Task: estimate the DFT-r2SCAN result for AlSc2Zn2 (space group Cmmm, No. 65).
Answer: volume per atom 18.0 Å3/atom

Q: What does DFT-r2SCAN give for IrO9P3 (space group P-1, No. 2)?
A: The volume per atom is 13.9 Å3/atom.

Q: What does r²SCAN+rVV10 give for BGa7N8 (space group Cm, No. 8)?
A: The volume per atom is 10.5 Å3/atom.

Task: estimate the DFT-HSE06 result for Li23Nb8O32Tl (space group Cm, No. 8).
Answer: volume per atom 9.9 Å3/atom

Task: estimate the r²SCAN+rVV10 result for AlMo4V5 (space group P4/mmm, No. 123).
Answer: volume per atom 14.3 Å3/atom

Q: What does DFT-r2SCAN give for C8DyLa3 (space group P4/mmm, No. 123)?
A: The volume per atom is 16.4 Å3/atom.

Task: estimate the DFT-r2SCAN result for CaO6SrTi2 (space group Pmc21, No. 26).
Answer: volume per atom 11.6 Å3/atom

Q: What does DFT-r2SCAN give for Ga16La7O36Zr (space group P1, No. 1)?
A: The volume per atom is 12.9 Å3/atom.

Task: estimate the DFT-r2SCAN result for NbW8 (space group R-3).
Answer: volume per atom 16.1 Å3/atom

Q: What does DFT-r2SCAN give for CaPtSi (space group P21/c, No. 14)?
A: The volume per atom is 19.9 Å3/atom.

Q: What does r²SCAN+rVV10 give for CuNaTe (space group P4/nmm, No. 129)?
A: The volume per atom is 22.1 Å3/atom.
Experiment gives it a volume of 22.73 Å³/atom (diffraction).

Q: What does DFT-r2SCAN give for Rh2Ti3 (space group P4/mmm, No. 123)?
A: The volume per atom is 15.1 Å3/atom.